Simulation summary

Calculations on Cr4AgZnTe8 (space group F-43m) with PBEsol+DMFT yield a calculated VBM–CBM gap of 0.0 eV.

With r²SCAN, we obtain for PbSnS2 (space group P21/m) a calculated VBM–CBM gap of 0.9 eV. Experiment gives PbSnS2 (Pnma) an optical gap of 1.05 eV.

With TM, we obtain for NbCrP (space group P-62m) a calculated VBM–CBM gap of 0.0 eV.

Calculations on VSnSe4 (space group C2/m) (with the lattice vectors of VPtSe4) with HSE yield a calculated VBM–CBM gap of 0.0 eV.

Calculations on CsMoBr6 (space group R-3m) with MS0 yield a calculated VBM–CBM gap of 0.4 eV.

Calculations on Ti3C2Si MAX phase (under 6 GPa) with HSE yield a calculated VBM–CBM gap of 0.0 eV. Experimentally, Ti3C2Si (P63/mmc) at ambient pressure has a band gap of 0 eV (a metal, no gap).

With rev-vdW-DF2, we obtain for BaTiP2 (space group R-3m) a calculated VBM–CBM gap of 0.0 eV.

With DFT-LDA, we obtain for LaSiTe3 (space group P-31m) a calculated VBM–CBM gap of 0.7 eV.

With GGA-PBEsol, we obtain for V6CrGe (space group P-3) a calculated VBM–CBM gap of 0.0 eV.

With HISS, we obtain for MgCdGe (space group F-43m) (uniaxial [111] strain of +1.5%) (remark: doubtful: the gap is so narrow that the bands may be crossed or inverted) a calculated VBM–CBM gap of 0.1 eV.

With PBEsol+DMFT, we obtain for Nb2AlC MAX phase (space group P63/mmc) (+1.2% uniaxial strain along [11-20]) a calculated VBM–CBM gap of 0.0 eV. Experiment gives unstrained Nb2AlC (MAX phase, P63/mmc) a band gap of 0 eV (a metal, no gap).

Calculations on GaInPAs (space group Pmm2) with HSE yield a calculated VBM–CBM gap of 1.1 eV.

With HSE, we obtain for WFe3Si2 (space group P4/mmm) (under 12 GPa) a calculated VBM–CBM gap of 0.0 eV.

Calculations on bronze-phase titanium dioxide (uniaxial [100] strain of -0.5%) with HSE yield a calculated VBM–CBM gap of 4.3 eV. As measured, TiO2 (TiO2 (B), C2/m) has a band gap of 3.0 eV (n-type).

With LAK, we obtain for AgCuBrI (space group P3m1) a calculated VBM–CBM gap of 1.2 eV.

With DFT-LDA, we obtain for Zn6GeO8 (space group Fm-3m) (under 6 GPa) a calculated VBM–CBM gap of 0.0 eV.